Computed values

Task: estimate the GW (G0W0 from r²SCAN) result for orthorhombic Sr2GeSe4 (Ama2).
Answer: calculated minimum vertical gap between the valence and conduction bands 3.33 eV, renormalisation factor Z at the valence-band maximum 0.77, spectral weight of the quasiparticle peak at the CBM 0.80, calculated band gap in the presence of spin-orbit coupling 3.23 eV and calculated minimum direct band gap with spin-orbit coupling 3.30 eV
In experiments on Sr2GeSe4 (Ama2), the band gap is 2.0 eV (optical).

Q: What does r2SCAN meta-GGA give for hexagonal TmCuSi (P63/mmc)?
A: The formation energy per atom is -0.74 eV per atom.